Relaxed structures from a DFT study of W on Ga's site in GaP (F-43m)

They can include metastable forms and reference structures, such as a clean host or a free molecule. Learned potentials proposed many of the starting structures, and made any amorphous part.

A periodic cell (Ga63P64W, atomic moments summing to 0.8 μB), relaxed in r2SCAN:
128
Lattice="-10.904 0 10.904 0 10.904 10.904 -10.904 10.904 0" pbc="T T T"
Ga -5.451 5.452 0.002
Ga -2.734 0.013 2.73
Ga -5.454 2.727 2.727
Ga -0.008 2.734 2.73
Ga -8.178 5.452 2.726
Ga -2.726 5.453 2.727
Ga -10.896 8.171 2.73
Ga -5.451 8.178 2.726
Ga -8.173 10.895 2.728
P -4.089 4.088 4.089
P -6.815 6.815 4.089
P -9.54 9.541 4.091
P -12.267 12.267 4.09
Ga -13.629 8.178 5.45
Ga -8.179 13.63 5.449
Ga -5.452 0.002 5.452
Ga -8.179 2.727 5.451
Ga -2.726 2.727 5.452
Ga -10.903 5.453 5.451
Ga -5.452 5.452 5.452
Ga -0.002 5.452 5.452
Ga -8.178 8.178 5.453
Ga -2.726 8.178 5.451
Ga -10.905 10.905 5.451
Ga -5.453 10.902 5.451
P -6.815 4.088 6.815
P -9.542 6.816 6.815
P -4.089 6.815 6.815
P -12.267 9.541 6.813
P -6.816 9.542 6.816
P -14.992 12.266 6.814
P -9.541 12.267 6.813
P -12.266 14.992 6.816
Ga -8.17 0.013 8.174
Ga -10.896 2.735 8.173
Ga -5.45 2.727 8.177
Ga -13.632 5.455 8.178
Ga -8.179 5.453 8.177
Ga -2.727 5.452 8.177
Ga -16.354 8.177 8.18
Ga -10.906 8.179 8.178
Ga -5.453 8.178 8.178
Ga -0.008 8.17 8.174
Ga -13.63 10.903 8.177
Ga -8.179 10.906 8.178
Ga -2.732 10.895 8.176
Ga -10.903 13.63 8.178
Ga -5.451 13.631 8.181
Ga -8.175 16.352 8.178
P -9.537 4.093 9.541
P -12.268 6.814 9.541
P -6.816 6.815 9.54
P -14.993 9.54 9.541
P -9.541 9.541 9.54
P -4.093 9.538 9.541
P -17.713 12.271 9.541
P -12.267 12.266 9.54
P -6.815 12.267 9.541
P -14.992 14.993 9.541
P -9.54 14.992 9.54
P -12.27 17.714 9.542
Ga -10.904 5.453 10.904
Ga -5.454 5.452 10.901
Ga -13.63 8.178 10.904
Ga -8.178 8.178 10.904
Ga -16.356 10.905 10.903
Ga -10.904 10.905 10.904
Ga -5.452 10.904 10.903
Ga -19.075 13.636 10.906
Ga -13.63 13.63 10.903
Ga -8.178 13.629 10.904
Ga -2.733 13.636 10.902
Ga -10.904 16.354 10.903
Ga -13.641 19.071 10.907
W -10.902 21.794 10.904
P -12.27 4.093 12.266
P -14.991 6.815 12.267
P -9.54 6.814 12.267
P -17.714 9.538 12.266
P -12.267 9.541 12.268
P -6.815 9.541 12.266
P -20.462 12.257 12.251
P -14.993 12.267 12.267
P -9.541 12.266 12.268
P -4.095 12.271 12.267
P -17.715 14.999 12.267
P -12.269 14.992 12.267
P -6.816 14.992 12.267
P -15.001 17.71 12.268
P -9.539 17.714 12.266
P -12.263 20.455 12.255
Ga -8.176 5.455 13.63
Ga -10.902 8.178 13.63
Ga -5.454 8.177 13.628
Ga -13.63 10.906 13.629
Ga -8.178 10.903 13.63
Ga -16.357 13.631 13.627
Ga -10.905 13.63 13.629
Ga -13.633 16.352 13.63
P -12.266 6.816 14.993
P -14.991 9.541 14.992
P -9.541 9.541 14.995
P -17.721 12.268 14.988
P -12.267 12.267 14.995
P -6.816 12.266 14.994
P -20.444 14.995 14.992
P -14.994 14.99 14.995
P -9.542 14.992 14.991
P -17.719 17.72 14.995
P -12.268 17.716 14.989
P -14.994 20.444 14.991
Ga -8.18 8.178 16.357
Ga -10.904 10.905 16.357
Ga -13.629 13.63 16.358
Ga -16.356 16.356 16.356
P -12.267 9.541 17.717
P -14.992 12.268 17.722
P -9.541 12.268 17.718
P -17.718 14.99 17.717
P -12.268 14.995 17.72
P -20.444 17.715 17.721
P -14.993 17.72 17.716
P -17.718 20.444 17.72
P -14.996 14.998 20.445
P -17.712 17.71 20.442
P -12.25 12.256 20.461
P -20.448 20.453 20.456
Ga -19.071 19.07 21.805

A periodic cell (Ga63P64W, charge +2, atomic moments summing to 0.9 μB), relaxed in r2SCAN:
128
Lattice="-10.904 0 10.904 0 10.904 10.904 -10.904 10.904 0" pbc="T T T"
Ga -2.758 2.765 0.044
Ga -5.447 5.45 0.007
Ga -8.137 8.141 0.037
Ga -5.464 2.738 2.738
Ga -8.172 5.444 2.736
Ga -2.736 5.464 2.738
Ga -5.445 8.172 2.736
Ga -2.765 0.049 2.761
Ga -0.052 2.764 2.762
Ga -10.86 8.149 2.756
Ga -8.149 10.869 2.757
P -4.09 4.09 4.091
P -6.815 6.813 4.09
P -9.539 9.542 4.101
P -12.264 12.263 4.104
Ga -8.174 2.735 5.446
Ga -2.736 8.172 5.444
Ga -5.453 0.012 5.452
Ga -2.731 2.735 5.457
Ga -10.893 5.454 5.452
Ga -5.452 5.452 5.452
Ga -0.012 5.453 5.451
Ga -13.628 8.183 5.457
Ga -8.169 8.171 5.459
Ga -10.902 10.902 5.467
Ga -5.452 10.897 5.452
Ga -8.18 13.628 5.46
P -6.815 4.09 6.813
P -9.543 6.817 6.815
P -4.09 6.813 6.814
P -12.268 9.541 6.818
P -6.816 9.543 6.814
P -14.991 12.265 6.814
P -9.541 12.267 6.817
P -12.263 14.99 6.815
Ga -8.141 0.049 8.143
Ga -10.855 2.763 8.141
Ga -0.048 8.147 8.146
Ga -2.757 10.867 8.144
Ga -5.441 2.737 8.166
Ga -2.732 5.444 8.168
Ga -13.63 5.464 8.181
Ga -8.169 5.463 8.166
Ga -16.348 8.181 8.181
Ga -10.903 8.181 8.179
Ga -5.461 8.171 8.166
Ga -13.629 10.906 8.181
Ga -8.179 10.903 8.179
Ga -10.905 13.628 8.181
Ga -5.462 13.63 8.181
Ga -8.18 16.349 8.184
P -9.542 4.107 9.539
P -12.268 6.819 9.542
P -6.815 6.816 9.541
P -14.992 9.541 9.543
P -9.541 9.541 9.54
P -4.103 9.541 9.537
P -17.703 12.27 9.541
P -12.267 12.266 9.542
P -6.818 12.267 9.541
P -14.993 14.994 9.543
P -9.541 14.991 9.543
P -12.27 17.705 9.542
Ga -8.147 2.765 10.86
Ga -10.905 5.469 10.904
Ga -5.457 5.451 10.896
Ga -2.769 8.142 10.865
Ga -13.63 8.18 10.907
Ga -8.179 8.181 10.901
Ga -16.345 10.905 10.905
Ga -10.904 10.904 10.904
Ga -5.464 10.905 10.903
Ga -13.629 13.629 10.901
Ga -8.179 13.629 10.907
Ga -10.904 16.346 10.904
W -10.9 21.774 10.907
P -20.46 12.257 12.221
P -12.294 20.451 12.247
P -12.268 4.108 12.269
P -14.994 6.816 12.266
P -9.54 6.819 12.266
P -17.707 9.541 12.271
P -12.268 9.541 12.267
P -6.817 9.541 12.265
P -14.991 12.267 12.266
P -9.542 12.267 12.266
P -4.107 12.271 12.268
P -17.72 14.994 12.276
P -12.267 14.991 12.264
P -6.815 14.994 12.266
P -15.002 17.713 12.273
P -9.539 17.705 12.267
Ga -8.18 5.463 13.627
Ga -10.906 8.181 13.628
Ga -5.461 8.181 13.627
Ga -13.63 10.903 13.628
Ga -8.18 10.906 13.627
Ga -16.347 13.63 13.626
Ga -10.904 13.629 13.626
Ga -13.629 16.349 13.624
P -12.266 6.818 14.994
P -14.993 9.544 14.993
P -9.54 9.541 14.99
P -17.72 12.278 14.99
P -12.268 12.267 14.99
P -6.818 12.265 14.994
P -20.435 14.99 14.99
P -14.994 14.997 14.993
P -9.545 14.99 14.993
P -17.72 17.721 14.995
P -12.275 17.72 14.989
P -14.997 20.44 14.994
Ga -10.907 10.902 16.339
Ga -13.63 13.628 16.346
Ga -8.181 8.183 16.351
Ga -16.357 16.359 16.356
P -12.27 9.542 17.705
P -14.992 12.279 17.722
P -9.546 12.264 17.704
P -17.719 14.996 17.718
P -12.279 14.99 17.723
P -20.438 17.719 17.722
P -14.993 17.721 17.716
P -17.717 20.439 17.719
P -14.992 14.993 20.435
P -17.71 17.712 20.438
P -12.25 12.248 20.5
P -20.423 20.448 20.463

A periodic cell (Ga26P27W, charge +2, net moment 1 μB), relaxed in HSE06 with forces of up to 0.16 eV/Å left:
54
Lattice="-8.178 0 8.178 0 8.178 8.178 -8.178 8.178 0" pbc="T T T"
Ga -5.404 5.413 0.048
Ga -2.739 2.747 0.054
Ga -5.457 2.735 2.738
Ga -2.73 5.456 2.738
Ga -2.765 0.066 2.763
Ga -0.054 2.767 2.762
Ga -8.133 5.431 2.751
Ga -5.428 8.15 2.75
P -4.088 4.09 4.09
P -6.817 6.825 4.094
P -9.526 9.533 4.106
Ga -5.416 0.065 5.419
Ga -2.72 2.734 5.44
Ga -8.125 2.766 5.415
Ga -0.048 5.428 5.424
Ga -5.448 5.456 5.44
Ga -2.75 8.148 5.424
Ga -10.894 5.465 5.466
Ga -8.172 8.175 5.472
Ga -5.459 10.9 5.474
P -6.818 4.109 6.815
P -9.54 6.82 6.82
P -4.101 6.822 6.81
P -12.244 9.543 6.817
P -6.816 9.54 6.819
P -9.535 12.253 6.82
Ga -5.436 2.75 8.124
Ga -2.77 5.417 8.128
Ga -8.178 5.472 8.178
Ga -10.892 8.178 8.181
Ga -5.464 8.18 8.175
Ga -8.177 10.891 8.178
W -8.166 16.273 8.186
P -9.537 4.11 9.542
P -12.254 6.82 9.546
P -6.815 6.82 9.537
P -15.044 9.532 9.477
P -9.539 9.54 9.536
P -4.111 9.544 9.54
P -12.282 12.259 9.543
P -6.819 12.254 9.538
P -9.589 15 9.525
Ga -5.462 5.465 10.89
Ga -8.182 8.177 10.883
Ga -10.897 10.9 10.88
P -9.537 6.826 12.261
P -6.828 9.534 12.253
P -12.266 9.573 12.267
P -14.975 12.267 12.273
P -9.559 12.268 12.261
P -12.268 14.985 12.269
P -12.247 12.255 14.991
P -14.951 14.99 15.008
P -9.481 9.512 15.074

A periodic cell (Ga26P27W, charge +1, net moment 2 μB), relaxed in HSE06 with forces of up to 0.17 eV/Å left:
54
Lattice="-8.178 0 8.178 0 8.178 8.178 -8.178 8.178 0" pbc="T T T"
Ga -2.73 2.736 0.032
Ga -5.425 5.432 0.026
Ga -2.742 0.041 2.742
Ga -5.453 2.735 2.728
Ga -0.03 2.739 2.731
Ga -2.729 5.46 2.731
Ga -5.435 8.171 2.742
Ga -8.156 5.431 2.752
P -4.088 4.092 4.089
P -6.814 6.822 4.09
P -9.536 9.543 4.099
Ga -5.435 0.041 5.436
Ga -8.149 2.737 5.449
Ga -0.026 5.435 5.428
Ga -5.449 5.459 5.446
Ga -2.739 8.17 5.441
Ga -2.725 2.734 5.45
Ga -10.9 5.46 5.457
Ga -8.176 8.18 5.459
Ga -5.459 10.904 5.459
P -6.814 4.106 6.814
P -9.541 6.818 6.814
P -4.094 6.821 6.813
P -12.253 9.543 6.819
P -6.816 9.543 6.817
P -9.537 12.263 6.818
Ga -5.446 2.739 8.144
Ga -2.75 5.435 8.149
Ga -8.178 5.466 8.178
Ga -10.896 8.179 8.18
Ga -5.459 8.18 8.177
Ga -8.178 10.901 8.179
W -8.171 16.295 8.184
P -9.541 4.105 9.543
P -12.263 6.821 9.543
P -6.813 6.817 9.542
P -15.013 9.53 9.518
P -9.539 9.542 9.54
P -4.101 9.544 9.539
P -12.275 12.26 9.539
P -6.817 12.265 9.54
P -9.557 14.983 9.554
Ga -5.456 5.459 10.899
Ga -8.179 8.179 10.896
Ga -10.897 10.905 10.896
P -9.542 6.822 12.265
P -6.819 9.543 12.258
P -12.264 9.562 12.269
P -14.993 12.26 12.26
P -9.543 12.257 12.279
P -12.267 15.001 12.267
P -9.514 9.523 15.023
P -12.255 12.257 14.992
P -14.977 14.983 14.98

A periodic cell (Ga26P27W, charge -2, net moment 1 μB), relaxed in HSE06 with forces of up to 0.23 eV/Å left:
54
Lattice="-8.178 0 8.178 0 8.178 8.178 -8.178 8.178 0" pbc="T T T"
P -4.081 4.084 4.088
P -6.812 6.798 4.078
P -9.541 9.532 4.074
Ga -8.171 8.175 5.434
Ga -2.73 8.163 5.438
Ga -5.453 5.449 5.46
Ga -10.897 10.886 5.454
P -6.806 4.067 6.814
P -9.536 6.809 6.812
P -4.073 6.796 6.823
P -12.278 9.531 6.808
P -6.807 9.538 6.814
P -9.541 12.268 6.806
W -8.207 0.139 8.147
Ga -8.173 5.433 8.176
Ga -10.915 8.175 8.177
Ga -5.431 8.175 8.177
Ga -13.629 10.877 8.213
Ga -8.171 10.921 8.178
Ga -10.851 13.651 8.219
P -9.418 15.048 9.442
P -9.535 4.067 9.543
P -12.274 6.801 9.535
P -6.806 6.806 9.541
P -9.536 9.538 9.54
P -4.067 9.531 9.547
P -12.26 12.271 9.528
P -6.8 12.27 9.547
P -14.973 9.487 9.558
Ga -10.89 5.451 10.893
Ga -13.621 8.179 10.91
Ga -8.172 8.174 10.915
Ga -16.316 10.877 10.9
Ga -10.906 10.913 10.911
Ga -5.447 10.886 10.901
Ga -13.609 13.624 10.915
Ga -8.208 13.649 10.866
Ga -10.845 16.291 10.854
P -9.526 6.795 12.274
P -12.259 9.542 12.267
P -6.8 9.528 12.278
P -14.993 12.269 12.264
P -9.538 12.278 12.263
P -12.261 15.031 12.263
Ga -13.615 10.912 13.621
Ga -8.193 10.898 13.612
Ga -10.914 13.629 13.616
Ga -16.307 13.648 13.67
Ga -13.672 16.289 13.679
P -9.593 9.55 14.923
P -12.264 12.277 14.995
P -15.093 15.051 15.103
Ga -10.908 10.895 16.329
Ga -13.666 13.654 16.316

A periodic cell (Ga26P27W, charge +3), relaxed in HSE06 with forces of up to 0.17 eV/Å left:
54
Lattice="-8.178 0 8.178 0 8.178 8.178 -8.178 8.178 0" pbc="T T T"
Ga -2.782 2.787 0.083
Ga -5.408 5.415 0.064
Ga -5.449 2.741 2.731
Ga -2.735 5.451 2.736
Ga -2.777 0.084 2.779
Ga -0.077 2.78 2.776
Ga -8.118 5.414 2.772
Ga -5.409 8.122 2.77
P -4.087 4.087 4.089
P -6.816 6.819 4.108
P -9.528 9.532 4.117
Ga -5.398 0.085 5.399
Ga -2.727 2.74 5.448
Ga -8.099 2.784 5.4
Ga -5.441 5.449 5.442
Ga -0.065 5.411 5.403
Ga -2.777 8.116 5.403
Ga -10.89 5.475 5.467
Ga -8.17 8.175 5.479
Ga -5.473 10.898 5.47
P -6.823 4.115 6.824
P -9.537 6.82 6.817
P -4.108 6.822 6.819
P -12.236 9.531 6.826
P -6.818 9.542 6.818
P -9.529 12.248 6.825
Ga -5.399 2.782 8.095
Ga -2.773 5.409 8.109
Ga -8.179 5.484 8.179
Ga -10.876 8.174 8.186
Ga -5.48 8.177 8.172
Ga -8.176 10.882 8.18
W -8.163 16.261 8.192
P -9.533 4.114 9.535
P -12.249 6.821 9.541
P -6.816 6.82 9.539
P -15.064 9.51 9.458
P -9.538 9.542 9.539
P -4.116 9.532 9.531
P -6.823 12.251 9.535
P -9.567 15.01 9.549
P -12.271 12.266 9.559
Ga -5.465 5.473 10.889
Ga -8.184 8.176 10.874
Ga -10.886 10.898 10.883
P -9.537 6.823 12.249
P -6.827 9.531 12.241
P -12.267 9.583 12.268
P -14.973 12.266 12.262
P -9.564 12.265 12.273
P -12.266 14.982 12.268
P -12.264 12.267 14.971
P -14.979 15.012 14.972
P -9.445 9.477 15.1

A periodic cell (Ga26P27W, charge -3), relaxed in HSE06:
54
Lattice="-8.178 0 8.178 0 8.178 8.178 -8.178 8.178 0" pbc="T T T"
P -4.074 4.087 4.089
P -6.797 6.814 4.065
P -9.531 9.543 4.073
Ga -8.154 2.756 5.413
Ga -2.715 8.1 5.442
Ga -8.159 8.181 5.428
Ga -5.447 5.456 5.461
Ga -10.885 10.894 5.459
P -6.785 4.073 6.822
P -9.527 6.816 6.813
P -4.069 6.779 6.837
P -12.273 9.542 6.81
P -6.792 9.544 6.812
P -9.529 12.276 6.809
Ga -10.924 2.756 8.178
Ga -8.163 5.438 8.176
Ga -10.913 8.182 8.18
Ga -5.42 8.179 8.177
Ga -13.642 10.854 8.248
Ga -8.159 10.929 8.181
Ga -10.819 13.667 8.251
P -9.366 15.115 9.392
P -12.278 6.817 9.541
P -6.792 6.808 9.546
P -15.053 9.42 9.473
P -9.527 9.543 9.546
P -12.247 12.267 9.535
P -6.79 12.284 9.55
P -9.519 4.074 9.554
P -4.056 9.535 9.551
Ga -8.216 13.692 10.838
Ga -10.817 16.279 10.845
Ga -10.885 5.457 10.89
Ga -13.643 8.238 10.878
Ga -8.161 8.179 10.919
Ga -16.275 10.856 10.88
Ga -10.9 10.912 10.932
Ga -5.439 10.887 10.899
Ga -13.592 13.618 10.923
P -9.525 12.306 12.244
P -9.503 6.778 12.266
P -12.247 9.524 12.268
P -6.786 9.534 12.281
P -14.978 12.267 12.268
P -12.254 15.039 12.265
Ga -13.584 10.912 13.617
Ga -10.906 13.628 13.613
Ga -16.267 13.665 13.693
Ga -13.678 16.277 13.701
P -9.723 9.687 14.784
P -12.275 12.307 14.997
P -15.139 15.118 15.149
W -8.349 8.43 16.177
Ga -13.687 13.697 16.298

A periodic cell (Ga26P27W, charge -1, net moment 2 μB), relaxed in HSE06 with forces of up to 0.14 eV/Å left:
54
Lattice="-8.178 0 8.178 0 8.178 8.178 -8.178 8.178 0" pbc="T T T"
Ga -5.427 8.17 2.75
Ga -8.173 10.896 2.74
P -4.087 4.084 4.091
P -6.814 6.808 4.09
P -9.548 9.529 4.082
Ga -8.177 8.178 5.447
Ga -2.749 8.164 5.431
Ga -5.457 5.446 5.461
Ga -10.898 10.895 5.453
P -6.813 4.068 6.821
P -9.542 6.811 6.816
P -4.086 6.802 6.822
P -12.271 9.534 6.805
P -6.812 9.543 6.816
P -9.542 12.27 6.813
W -8.189 0.151 8.16
Ga -8.177 5.441 8.178
Ga -10.911 8.181 8.178
Ga -5.444 8.179 8.179
Ga -13.621 10.885 8.193
Ga -8.176 10.917 8.18
Ga -2.747 10.896 8.169
Ga -10.872 13.648 8.201
P -9.54 4.068 9.537
P -12.267 6.806 9.538
P -6.812 6.809 9.542
P -9.54 9.543 9.543
P -12.267 12.273 9.535
P -9.443 15.032 9.456
P -14.952 9.515 9.6
P -4.082 9.53 9.555
P -6.809 12.269 9.55
Ga -10.898 5.445 10.896
Ga -8.177 8.178 10.909
Ga -10.907 10.912 10.909
Ga -5.453 10.893 10.906
Ga -13.619 13.632 10.913
Ga -8.19 13.649 10.882
Ga -10.863 16.302 10.867
P -9.539 6.806 12.267
P -12.263 9.549 12.269
P -6.804 9.528 12.276
P -14.994 12.276 12.27
P -9.539 12.28 12.263
P -12.267 15.024 12.269
Ga -13.623 10.912 13.628
Ga -8.179 10.904 13.608
Ga -10.912 13.633 13.621
Ga -16.343 13.647 13.654
Ga -13.667 16.305 13.672
P -9.605 9.553 14.916
P -12.267 12.28 14.996
P -15.079 15.025 15.084
Ga -13.657 13.646 16.34

A periodic cell (Ga26P27W, charge -1), relaxed in HSE06 with forces of up to 0.11 eV/Å left:
54
Lattice="-8.178 0 8.178 0 8.178 8.178 -8.178 8.178 0" pbc="T T T"
Ga -2.727 5.454 2.727
P -4.087 4.08 4.091
P -6.813 6.812 4.085
P -9.541 9.54 4.087
Ga -8.178 8.177 5.445
Ga -5.45 5.454 5.452
Ga -10.901 10.895 5.457
P -6.808 4.087 6.811
P -9.539 6.81 6.817
P -4.083 6.81 6.816
P -12.271 9.539 6.816
P -6.813 9.536 6.817
P -9.541 12.266 6.816
W -8.18 0.028 8.174
Ga -8.177 5.44 8.179
Ga -10.911 8.177 8.178
Ga -5.443 8.176 8.18
Ga -13.63 10.896 8.19
Ga -8.177 10.909 8.179
Ga -10.886 13.636 8.195
P -9.545 4.087 9.548
P -12.271 6.811 9.542
P -6.814 6.81 9.542
P -14.999 9.521 9.536
P -9.539 9.536 9.543
P -4.083 9.54 9.544
P -12.269 12.271 9.535
P -6.813 12.268 9.542
P -9.489 15.019 9.495
Ga -13.623 8.193 10.91
Ga -8.176 8.176 10.913
Ga -16.344 10.896 10.904
Ga -10.902 10.916 10.9
Ga -5.454 10.897 10.901
Ga -13.621 13.634 10.912
Ga -8.193 13.635 10.892
Ga -10.879 16.334 10.884
P -9.541 6.81 12.273
P -6.812 9.54 12.272
P -12.267 9.566 12.267
P -14.998 12.271 12.265
P -9.54 12.271 12.27
P -12.267 15.025 12.266
Ga -10.911 8.189 13.623
Ga -13.634 10.916 13.632
Ga -8.187 10.902 13.628
Ga -16.34 13.635 13.646
Ga -10.913 13.638 13.622
Ga -13.651 16.333 13.653
P -9.542 9.533 14.991
P -12.265 12.271 14.995
P -15.04 15.018 15.042
Ga -10.906 10.901 16.347
Ga -13.643 13.636 16.339

A periodic cell (Ga26P27W, net moment 3 μB), relaxed in HSE06:
54
Lattice="-8.178 0 8.178 0 8.178 8.178 -8.178 8.178 0" pbc="T T T"
Ga -2.721 0.012 2.723
Ga -2.719 5.441 2.721
Ga -8.174 5.462 2.733
Ga -8.173 10.896 2.732
Ga -5.42 8.16 2.76
P -4.087 4.084 4.09
P -6.811 6.811 4.101
P -9.54 9.542 4.095
Ga -2.756 8.157 5.419
Ga -5.456 0.011 5.457
Ga -5.456 5.441 5.46
Ga -10.904 5.453 5.454
Ga -8.175 8.179 5.456
Ga -10.897 10.911 5.459
P -6.819 4.072 6.819
P -9.538 6.812 6.817
P -4.096 6.812 6.815
P -12.261 9.541 6.816
P -6.815 9.545 6.817
P -9.535 12.279 6.818
W -8.192 0.066 8.165
Ga -8.178 5.446 8.178
Ga -13.626 5.463 8.184
Ga -2.725 5.464 8.176
Ga -10.9 8.178 8.18
Ga -5.456 8.179 8.178
Ga -13.627 10.895 8.182
Ga -8.176 10.914 8.18
Ga -2.737 10.905 8.176
P -9.535 4.072 9.539
P -12.256 6.813 9.546
P -6.815 6.81 9.541
P -9.539 9.545 9.541
P -4.092 9.541 9.541
P -12.267 12.267 9.538
P -6.816 12.279 9.542
P -9.512 15.007 9.526
P -14.95 9.497 9.586
Ga -5.451 5.452 10.904
Ga -8.178 8.179 10.9
Ga -10.903 10.906 10.906
Ga -5.456 10.909 10.899
P -9.54 6.811 12.258
P -12.265 9.55 12.269
P -6.814 9.541 12.263
P -14.994 12.267 12.267
P -9.541 12.272 12.268
P -12.266 15.005 12.268
Ga -8.177 5.464 13.628
Ga -13.627 10.906 13.631
Ga -8.181 10.905 13.616
P -9.601 9.532 14.93
P -12.267 12.271 14.995
P -15.009 15.008 15.022

A periodic cell (Ga26P27W, net moment 1 μB), relaxed in HSE06 with forces of up to 0.12 eV/Å left:
54
Lattice="-8.178 0 8.178 0 8.178 8.178 -8.178 8.178 0" pbc="T T T"
Ga -2.724 2.726 0.007
Ga -2.729 0.016 2.732
Ga -5.453 2.726 2.727
Ga -0.015 2.737 2.731
Ga -8.173 5.444 2.731
Ga -2.735 5.458 2.73
P -4.087 4.082 4.091
P -6.815 6.816 4.088
P -9.533 9.542 4.093
Ga -5.447 0.015 5.448
Ga -8.164 2.737 5.448
Ga -5.445 5.457 5.446
Ga -2.733 8.18 5.447
Ga -0.009 5.448 5.451
Ga -10.903 5.46 5.452
Ga -8.175 8.178 5.455
Ga -10.902 10.9 5.454
Ga -5.458 10.911 5.456
P -6.805 4.099 6.81
P -9.536 6.812 6.818
P -4.089 6.815 6.818
P -12.263 9.542 6.821
P -6.813 9.543 6.818
P -9.542 12.264 6.816
Ga -5.452 2.729 8.173
Ga -8.177 5.446 8.178
Ga -10.9 8.178 8.178
Ga -5.454 8.177 8.18
Ga -8.177 10.908 8.178
Ga -10.911 13.621 8.179
Ga -5.438 13.613 8.174
W -8.175 16.331 8.178
P -9.549 4.1 9.548
P -12.269 6.817 9.538
P -6.818 6.811 9.54
P -15.017 9.533 9.528
P -9.539 9.543 9.54
P -4.094 9.543 9.54
P -12.275 12.262 9.539
P -6.812 12.265 9.541
P -9.539 15.004 9.531
Ga -5.453 5.456 10.903
Ga -13.622 8.184 10.911
Ga -8.178 8.178 10.902
Ga -10.901 10.911 10.897
P -9.54 6.815 12.267
P -6.819 9.542 12.264
P -12.265 9.563 12.269
P -14.996 12.269 12.266
P -9.544 12.265 12.271
P -12.267 15.004 12.266
P -9.518 9.533 15.006
P -12.252 12.255 14.989
P -14.99 14.999 15.007

A periodic cell (Ga26P27W, charge +2, net moment 1 μB), relaxed in DD-RSH-CAM:
54
Lattice="-8.178 0 8.178 0 8.178 8.178 -8.178 8.178 0" pbc="T T T"
Ga -2.739 2.751 0.061
Ga -5.398 5.409 0.05
Ga -5.455 2.736 2.736
Ga -2.732 5.455 2.739
Ga -2.763 0.063 2.764
Ga -0.052 2.763 2.764
Ga -8.135 5.428 2.753
Ga -5.428 8.148 2.754
P -4.088 4.087 4.09
P -6.82 6.824 4.098
P -9.529 9.534 4.108
Ga -5.418 0.062 5.417
Ga -2.723 2.734 5.444
Ga -8.126 2.763 5.413
Ga -0.045 5.427 5.423
Ga -5.446 5.454 5.438
Ga -2.749 8.146 5.421
Ga -10.894 5.465 5.467
Ga -8.173 8.177 5.473
Ga -5.46 10.901 5.473
P -6.822 4.112 6.811
P -9.538 6.819 6.819
P -4.105 6.824 6.81
P -12.247 9.54 6.817
P -6.814 9.541 6.819
P -9.534 12.254 6.821
Ga -5.435 2.755 8.118
Ga -2.776 5.414 8.124
Ga -8.178 5.471 8.178
Ga -10.89 8.178 8.179
Ga -5.465 8.179 8.177
Ga -8.177 10.889 8.178
W -8.168 16.283 8.186
P -9.534 4.112 9.546
P -12.251 6.823 9.546
P -6.816 6.819 9.537
P -15.038 9.538 9.476
P -9.54 9.541 9.537
P -4.109 9.541 9.541
P -12.284 12.258 9.546
P -6.82 12.255 9.536
P -9.589 14.995 9.521
Ga -5.463 5.465 10.89
Ga -8.181 8.178 10.882
Ga -10.897 10.902 10.881
P -6.825 9.535 12.249
P -9.534 6.824 12.257
P -12.265 9.576 12.267
P -14.973 12.267 12.271
P -9.562 12.267 12.264
P -12.268 14.982 12.269
P -12.245 12.252 14.987
P -14.95 14.986 15.013
P -9.487 9.519 15.073

A periodic cell (Ga26P27W, charge +1, net moment 2 μB), relaxed in DD-RSH-CAM:
54
Lattice="-8.178 0 8.178 0 8.178 8.178 -8.178 8.178 0" pbc="T T T"
Ga -2.732 2.74 0.031
Ga -5.422 5.43 0.03
Ga -2.747 0.041 2.746
Ga -5.451 2.735 2.728
Ga -0.029 2.742 2.734
Ga -2.73 5.457 2.731
Ga -5.435 8.17 2.742
Ga -8.152 5.43 2.755
P -4.088 4.091 4.09
P -6.814 6.823 4.094
P -9.537 9.544 4.098
Ga -5.431 0.041 5.431
Ga -8.151 2.739 5.447
Ga -2.726 2.734 5.45
Ga -0.028 5.432 5.424
Ga -5.448 5.457 5.446
Ga -2.739 8.17 5.44
Ga -10.896 5.461 5.46
Ga -8.177 8.181 5.459
Ga -5.46 10.902 5.46
P -6.815 4.105 6.813
P -9.538 6.82 6.817
P -4.096 6.824 6.812
P -12.255 9.544 6.818
P -6.816 9.541 6.817
P -9.537 12.262 6.818
Ga -5.443 2.743 8.145
Ga -2.754 5.432 8.146
Ga -8.178 5.464 8.178
Ga -10.896 8.181 8.178
Ga -5.459 8.181 8.178
Ga -8.178 10.899 8.178
W -8.17 16.293 8.185
P -9.541 4.105 9.542
P -12.259 6.823 9.544
P -6.817 6.82 9.54
P -15.012 9.535 9.518
P -9.538 9.541 9.54
P -4.1 9.545 9.539
P -12.273 12.261 9.547
P -6.818 12.263 9.539
P -9.563 14.978 9.558
Ga -5.46 5.461 10.895
Ga -8.178 8.181 10.897
Ga -10.896 10.902 10.896
P -9.542 6.824 12.262
P -6.818 9.545 12.258
P -12.265 9.562 12.269
P -14.986 12.261 12.26
P -9.548 12.26 12.276
P -12.266 14.99 12.268
P -9.514 9.526 15.024
P -12.258 12.259 14.987
P -14.972 14.978 14.975
